First-principles data

Q: What does PBEsol give for an YGe(100) slab (Pnma) (15.8 Å film)?
A: The density of states within about 0.2 eV of the Fermi level is 0.637 states/eV per atom.

Q: What does AM05 give for a PdAu2Sn2Sb2(110) slab (C2/m) (11.8 Å film)?
A: The density of states within about 0.2 eV of the Fermi level is 0.376 states/eV per atom.

Task: estimate the HSE06 result for a Rh2Ga5(001) slab (C2/c) (3.6 Å film).
Answer: density of states within about 0.2 eV of the Fermi level 0.579 states/eV per atom

Task: estimate the WC result for the (010) surface of Pd4Au3Sn2 (C2/m) (8.3 Å film) (remark: doubtful).
Answer: density of states within about 0.2 eV of the Fermi level 0.377 states/eV per atom

Task: estimate the PBEsol result for the (100) surface of CaAu2GaAl (P4/nmm) (4.3 Å film) (remark: doubtful).
Answer: density of states within about 0.2 eV of the Fermi level 0.440 states/eV per atom

Task: estimate the PBEsol result for an ordered Hf0.5Ti1.5Pd(110) slab (P4mm) (8.8 Å film).
Answer: density of states within about 0.2 eV of the Fermi level 1.284 states/eV per atom

Q: What does HSE06 give for a Ta2Mo2C3(010) slab (C2/m) (7.7 Å film)?
A: The density of states within about 0.2 eV of the Fermi level is 0.337 states/eV per atom.

Q: What does vdW-DF-cx give for a (110) slab of FePd2Zn (about 8 Å thick, with Ag for the outermost Zn)?
A: The density of states within about 0.2 eV of the Fermi level is 0.654 states/eV per atom and the largest spin moment on one atom is 3.183 μB.

Q: What does r²SCAN give for a (0001) film of Pt3Au2 (about 12 Å thick ({111} on the underlying cubic axes))?
A: The density of states within about 0.2 eV of the Fermi level is 0.756 states/eV per atom.

Task: estimate the HSE06 result for Co4PdAl5 (P4/mmm).
Answer: density of states within about 0.2 eV of the Fermi level 0.123 states/eV per atom

Task: estimate the MS-PBEl result for HfZr2Ga2 (P4/mbm).
Answer: density of states within about 0.2 eV of the Fermi level 1.100 states/eV per atom

Q: What does r²SCAN give for a (101) slab of Mg5PdAg4 (about 13 Å thick ({510} on the underlying cubic axes))?
A: The density of states within about 0.2 eV of the Fermi level is 0.302 states/eV per atom.

Q: What does HSE06 give for a MgPtPdAl(110) slab (F-43m) (8.7 Å film)?
A: The density of states within about 0.2 eV of the Fermi level is 0.305 states/eV per atom.

Task: estimate the PBEsol result for IrRh3 (I4/mmm).
Answer: density of states within about 0.2 eV of the Fermi level 1.123 states/eV per atom and mean Fermi velocity 4.966 10⁵ m/s

Q: What does r²SCAN give for SmAgPb (P63mc) (remark: doubtful)?
A: The density of states within about 0.2 eV of the Fermi level is 1.843 states/eV per atom.

Q: What does r²SCAN+SOC give for a Sc3TiIr4(110) slab (P4/mmm) (8.7 Å film)?
A: The density of states within about 0.2 eV of the Fermi level is 0.669 states/eV per atom.

Task: estimate the r²SCAN result for a heazlewoodite-type trinickel diselenide(0001) slab (4.7 Å film).
Answer: density of states within about 0.2 eV of the Fermi level 1.345 states/eV per atom

Q: What does BEEF-vdW give for SrAu4CuGa2 (R-3m)?
A: The density of states within about 0.2 eV of the Fermi level is 0.394 states/eV per atom.

Task: estimate the r²SCAN+SOC result for the (111) surface of Rb2WBr6 (Fm-3m) (11.9 Å film).
Answer: density of states within about 0.2 eV of the Fermi level 1.030 states/eV per atom

Q: What does vdW-DF2 give for Co2B (I4/mcm)?
A: The density of states within about 0.2 eV of the Fermi level is 1.016 states/eV per atom, the spin polarisation near the Fermi level is -49.39 % and the largest spin moment on one atom is 0.964 μB.
As measured, it has an ordered moment of 0.81 μB (single crystal, for Co, magnetometry).

Task: estimate the r²SCAN result for an InGa2N2As(010) slab (Imm2) (7.3 Å film).
Answer: density of states within about 0.2 eV of the Fermi level 0.132 states/eV per atom

Q: What does r²SCAN+rVV10 give for a Sc3NiCu2(010) slab (Cmmm) (6.7 Å film)?
A: The density of states within about 0.2 eV of the Fermi level is 0.734 states/eV per atom.

Task: estimate the TASK result for a Nb5Te(010) slab (Cmmm) (6.9 Å film).
Answer: density of states within about 0.2 eV of the Fermi level 0.819 states/eV per atom

Task: estimate the r²SCAN+rVV10 result for the (001) surface of Cr3Mn4 (I4/mmm) (9.7 Å film).
Answer: density of states within about 0.2 eV of the Fermi level 1.027 states/eV per atom

Q: What does PBEsol give for Ru3Ir2NiAl2 (P4/mmm)?
A: The density of states within about 0.2 eV of the Fermi level is 0.700 states/eV per atom, the shear modulus (Hill average) is 154.7 GPa, the Young's modulus (Hill average) is 388.3 GPa, the elastic constant C11 is 518.3 GPa, the elastic constant C12 is 115.1 GPa and the elastic constant C13 is 200.0 GPa.

Q: What does PBEsol give for a (110) film of PdCd (about 11 Å thick, with Hg for the outermost Cd) (remark: doubtful)?
A: The density of states within about 0.2 eV of the Fermi level is 0.452 states/eV per atom.

Task: estimate the PBEsol result for the (11-20) surface of CaLa2Ir (R-3m) (8.3 Å film).
Answer: density of states within about 0.2 eV of the Fermi level 1.153 states/eV per atom

Task: estimate the HSE06 result for a (100) film of Sc2ZrIn (about 13 Å thick ({110} on the underlying tetragonal axes), with Li for the outermost Sc).
Answer: density of states within about 0.2 eV of the Fermi level 1.095 states/eV per atom

Task: estimate the r²SCAN+SOC result for a Rh8Cu(110) slab (I4/mmm) (5.6 Å film).
Answer: density of states within about 0.2 eV of the Fermi level 1.268 states/eV per atom

Task: estimate the LDA result for a TaNb2Co9(0001) slab (R-3m) (18.5 Å film).
Answer: density of states within about 0.2 eV of the Fermi level 1.061 states/eV per atom, spin polarisation near the Fermi level -16.33 % and largest spin moment on one atom 0.924 μB

Task: estimate the HSE06 result for a SrMnNiGe2(100) slab (I-4m2) (8.3 Å film).
Answer: density of states within about 0.2 eV of the Fermi level 0.276 states/eV per atom, spin polarisation near the Fermi level 47.55 % and largest spin moment on one atom 3.965 μB

Q: What does HISS give for a Pt5Ag4(110) slab (I4/mmm) (12.0 Å film)?
A: The density of states within about 0.2 eV of the Fermi level is 0.461 states/eV per atom.